According to rev-vdW-DF2, Nb3TeI7 (P3m1) has a theoretical minimum direct energy gap of 0.437 eV.
At the PET-MAD-S 1.6 (machine-learned potential) level, HgBe4S3Se2 (Imm2) shows a minimum optical phonon frequency ω_min at the Γ point (imaginary modes negative) of 31.82 1/cm.
According to LAK, CoRhPt4 (Cmmm) (remark: doubtful) has a volume per atom of 15 Å³ per atom.
At the r2SCAN meta-GGA level, TiSnPtTe6 (Cm) shows a theoretical minimum direct energy gap of 0.348 eV.
At the vdW-DF-cx level, CdHfN2 (I41/amd) shows a me* of 0.20 mₑ.
According to MS-PBEl, C10F8N2 (P2_1/c) has a theoretical minimum direct energy gap of 3.284 eV.
At the GGA-PBEsol level, PrVOSe2 (C2/m) (-0.5% biaxial strain in the (001) plane) shows an electronic density of states near the Fermi level (within about 0.2 eV) of 1.765 states/eV per atom, a spin polarisation of the electronic states near the Fermi level of 97.93 %, a maximum local spin moment of 1.895 Bohr magnetons, a strain energy of 0.610 meV per atom and a mean biaxial stress (tension positive) of -0.989 GPa.
According to r2SCAN-L, Ta2IrAl3 (P6_3/mmc) (at a pressure of 4 GPa) has a volume per atom of 15 Å³ per atom.
According to GGA-PBEsol, zinc-blende GaSb (F-43m) (-1.6% biaxial strain in the (001) plane) has a strain energy of 4.243 meV per atom and a mean biaxial stress (tension positive) of -1.391 GPa.
According to GAM, Ba3Sr3Pb2SiGe3 (C2) has an E_form of -0.2 eV atom⁻¹.
In experiments on CF4 (C2/c) at ambient pressure, the volume is 13.28 Å³/atom (diffraction). At the PET-OMAD-S+D3(BJ) (machine-learned potential) level, alpha-tetrafluoromethane (C2/c) (at a pressure of 8 GPa) shows a volume per atom of 9 Å³ per atom.
According to r2SCAN meta-GGA, CuAlF6 (P-3) (under biaxial strain of -1.6% in the (0001) plane) (remark: doubtful) has a maximum local spin moment of 1.126 Bohr magnetons.
According to GGA-PBEsol, Zr2SiC (P63/mmc) (+1% biaxial strain in the (0001) plane) has a volume per atom of 16 Å³ per atom.
According to HSE06 hybrid DFT, Pd3InSn2 (P6/mmm) (ordering with P6/mmm symmetry, 60% of pairs unlike) has a theoretical bandgap energy of 0.0 eV.
According to SOGGA, ErLa2O4Cl (P4/mmm) (remark: not the ground state) has a volume per atom of 17 Å³ per atom.
According to AM05, Ni2In (Pnma) has a theoretical bandgap energy of 0.0 eV.
At the r2SCAN meta-GGA level, Ba3Lu2O6 (I4/mmm) shows a volume per atom of 18 Å³ per atom.
At the HSE06 hybrid DFT level, RuCo3Ge3Si (R3) (remark: doubtful: it includes the strain energy of another functional's geometry) shows an E_form of -0.3 eV atom⁻¹.
At the Stillinger-Weber (force field) level, zinc sulphide (ZnS) (P3m1) (under biaxial strain of -1% in the (10-10) plane) shows a strain energy of 1.298 meV per atom and a mean biaxial stress (tension positive) of -1.109 GPa.
According to SevenNet-0 (machine-learned potential), Na2Bi2O2SSe (Cm) has an E_form of -1.0 eV atom⁻¹.
In the lab, Mn3Si (Fm-3m) shows a volume of 11.71 Å³/atom (diffraction). According to SevenNet-0 (machine-learned potential), trimanganese silicide (Mn3Si) (Pm-3n) has a volume per atom of 11 Å³ per atom.
Experimentally, unstrained NiTi (phase not stated) has a density of 6450 kg/m³. Experimentally, unstrained NiTi (P-3) has a = 7.341, c = 5.27 Å (diffraction). According to r2SCAN meta-GGA, NiTi (P-3) (+1% uniaxial strain along [0001]) has a lattice parameter a of 7.185 Å, a c-axis length of 5.381 Å, a calculated density of 6.620 g cm⁻³, a ⟨dNN⟩ of 2.463 Å, a shortest bond length from Ti to its first coordination sphere of 2.388 Å and a largest Ti–ligand distance in the first coordination shell of 3.213 Å.
According to SevenNet-l3i5 (machine-learned potential), Nb2Pt (P4/nmm) has a G_Hill of 36.39 GPa, a VRH-averaged elastic modulus E of 102.3 GPa, a C11 of 227.8 GPa, a C12 of 174.7 GPa, a C13 of 153.8 GPa and a C33 of 221.5 GPa.
At the mBEEF level, CdAl4SbAs3Se (Pm) (under biaxial strain of +1.5% in the (100) plane) shows a me* of 0.13 mₑ.